Computed values

| compound | space group | case | method | remark | result | expt. |
|---|---|---|---|---|---|---|
| Zn2Ga2Sr | Imm2 | - | DFT (PBE) | - | E_form -0.35 eV per atom | - |
| NbTa2HfN4 | P-6m2 | - | DFT (PBEsol) | - | average volume per atom 10.6 A^3/atom | - |
| MoNbSe4 | P-6m2 | under 6 GPa pressure | rev-vdW-DF2 | - | average volume per atom 19.2 A^3/atom | - |
| IrLiCs2C6N6 | Fm-3m | biaxial ε∥ = +3.6%, (001) plane | HSE06@PBE | - | calculated minimum vertical band gap 6.893 eV | - |
| wurtzite H4NF | - | - | PET-OMat-S (machine-learned potential) | - | average volume per atom 10.2 A^3/atom | volume = 10.17 Å³/atom (diffraction) |
| InGa4AlSb6 | P3m1 | - | PET-MAD-S 1.6 (machine-learned potential) | - | elastic tensor component C44 21.96 GPa | - |
| ordered Hf0.6Zr0.4N | Immm | biaxial ε∥ = +1%, (100) plane | DFT (PBE) | - | density of states within about 0.2 eV of the Fermi energy 0.312 states/eV per atom; energy difference ΔE with respect to the unstrained lattice 3.441 meV atom⁻¹; average in-plane normal stress (+ tensile, − compressive) 4.855 GPa | - |
| Ge5Si11 | Pm | +1% biaxial strain in the (001) plane | PBE0@PBE | - | calculated electronic band gap 1.64 eV | - |
| NiSi3P4 | I-42m | under 4 GPa pressure | DFT (PBE) | - | average volume per atom 17.1 A^3/atom | NiSi3P4 (I-42m) at ambient pressure: volume = 17.22 Å³/atom (diffraction) |
| As2Sb2S3Te3 | Cm | - | DFT-LDA | doubtful: the gap is so narrow that the bands may be inverted | electron effective mass 0.14 m_e | - |
| HgCaF3 | R3c | - | DFT (PBEsol) | - | average volume per atom 16.4 A^3/atom | - |
| GaInC3N6 | R3c | - | r2SCAN meta-GGA | - | calculated electronic band gap 2.51 eV | - |
| Ti2Si3C5 | P3m1 | +2.4% axial strain in the [1-100] direction | DFT-LDA | doubtful | orientationally averaged effective hole mass (harmonic average) 0.698 m_e | - |
| ZrSi2O6 | C222 | lattice parameters set to GeSi2O6 values | DFT (PBE) | - | calculated minimum vertical band gap 4.846 eV | - |
| AlCu2Ir | Cmmm | - | SevenNet-l3i5 (machine-learned potential) | without LO-TO splitting | highest optical phonon frequency at Γ 369 cm⁻¹ | - |
| Sn2GeSi5 | P-42m | - | DFT-LDA | - | orientationally averaged effective hole mass (harmonic average) 0.163 m_e; G_VRH 51.19 GPa; E_Hill 125.7 GPa; elastic tensor component C11 127.5 GPa; elastic tensor component C12 51.06 GPa; elastic tensor component C13 51.39 GPa | - |
| ordered Cd0.75Zn0.25Se | P2_1 | +1% axial strain in the [001] direction | HSE06@PBE | - | calculated minimum vertical band gap 1.553 eV | - |
| PbF2 | P4_2/mnm | - | DFT (PBEsol) | - | static dielectric constant 16.8 | PbF2 (phase not stated): static permittivity = 26.3 (298 K) |
| ordered Ga0.5Al0.5As | P-4m2 | lattice parameters set to GaAlP2 values | DFT-LDA | without LO-TO splitting | highest optical phonon frequency at Γ 422 cm⁻¹ | - |
| Al3PAs2 | I-4m2 | +2.4% axial strain in the [001] direction | SCAN | - | energy difference ΔE with respect to the unstrained lattice 3.459 meV atom⁻¹; uniaxial stress (tension positive) 2.146 GPa | - |
| MoAsI | Pnma | +1% biaxial strain in the (001) plane | PBE+D3(BJ) | - | longest As–neighbour distance in the first coordination sphere 2.886 angstrom; strain along the (001) plane normal -0.502 % | - |
| Ta2CuAgO6 | R32 | +0.5% axial strain in the [0001] direction | DFT (PBEsol) | - | energy difference ΔE with respect to the unstrained lattice 0.122 meV atom⁻¹; uniaxial stress (tension positive) 0.837 GPa | - |
| ordered MoSe0.5S1.5 | - | nanosheet | DFT (PBE) | doubtful | ionization potential 5.56 eV | - |
| CoFe7 | C2/m | -1.5% axial strain in the [001] direction | DFT (PBE) | - | average volume per atom 11.4 A^3/atom | - |